Q: What does r²SCAN give for stillwellite (CeSiBO5) (No. 144)?
A: The K_0 is 156 GPa.

Q: What does r²SCAN give for the (1 0 -2) surface of monoclinic SrCaMgTeO6 (No. 7)?
A: The surface energy is 1.4 J/m^2.

Task: estimate the the study of adsorption in HSE06+D4 (starting from r2SCAN's structures) result for the (0001) surface of La2AgAl3 (R-3m).
Answer: OH adsorption energy (HSE06+D4) -1.76 eV, ΔE_Cl* (HSE06+D4) -2.58 eV and E_ads(Cl) − E_ads(OH) (HSE06+D4) -0.82 eV

Q: What does evGW0 give for monoclinic Zn3Mo2O9 (No. 11)?
A: The theoretical band gap E_g is 5.9 eV.

Task: estimate the r²SCAN result for BaMn3O6 (C2).
Answer: K_0 124 GPa

Q: What does r²SCAN give for antifluorite Mg2Sn (Fm-3m)?
A: The atomic volume is 26 Å³/atom.
Experimentally, Mg2Sn (Fm-3m) has a volume of 25.80 Å³/atom (diffraction).

Q: What does r2SCAN, under hydrostatic pressure give for cubic Mg3NF3 (No. 221)?
A: The bulk modulus under hydrostatic pressure is 119 GPa.

Task: estimate the r²SCAN result for trigonal InRu2O6 (No. 164).
Answer: enthalpy of formation -1.2 eV atom⁻¹

Task: estimate the G0W0 from r2SCAN (with r2SCAN's spin-orbit coupling added) result for orthorhombic CaTi2SnO6 (No. 38).
Answer: smallest vertical gap minus band gap by single-shot GW including spin-orbit effects 0.00 eV

Task: estimate the r²SCAN result for tetragonal Cu4Hg8PtGa3S16 (No. 82).
Answer: atomic volume 22 Å³/atom

Q: What does r2SCAN+rVV10 give for the (1 0 0) surface of monoclinic Sc3ZrO6 (No. 11)?
A: The surface energy is 1.8 J/m^2.

Task: estimate the r²SCAN result for Si_{i} in orthorhombic Ta3AlC (No. 63) (remark: with one C atom pushed out of its site, with the framework broken).
Answer: E_bind (single Si interstitial) -3.83 eV